DFT results

Ag3Se4Ta (I-42m)
functional: vdW-DF-cx
atomic volume: 23.6 Å³ per atom

Al4NiPt (R-3m)
functional: r²SCAN
atomic volume: 16.0 Å³ per atom

Cr2Se6V3 (R3)
functional: r²SCAN
atomic volume: 19.3 Å³ per atom

NiV2Br6 (P-31m)
functional: r²SCAN
atomic volume: 26.3 Å³ per atom

Cl8K3Mo2O2 (Fmmm)
functional: r2SCAN+U+rVV10
atomic volume: 26.4 Å³ per atom

BeCO3 (Ama2)
functional: r²SCAN
atomic volume: 10.3 Å³ per atom

Ni4Si7Y4 (Cmcm)
functional: r²SCAN
atomic volume: 16.5 Å³ per atom

KPt5Si3 (Cmcm)
functional: r²SCAN
atomic volume: 17.5 Å³ per atom

cubic cesium lead tribromide (Pm-3m)
functional: r2SCAN+rVV10
atomic volume: 40.7 Å³ per atom
measured: volume 40.45 Å³/atom (diffraction)

AsRu2 (Pnma)
functional: r²SCAN
atomic volume: 13.9 Å³ per atom

AlO6Re2 (P21/c)
functional: r²SCAN
atomic volume: 10.2 Å³ per atom

Ti2Rh4Sn3 (R-3m)
functional: r²SCAN
atomic volume: 17.2 Å³ per atom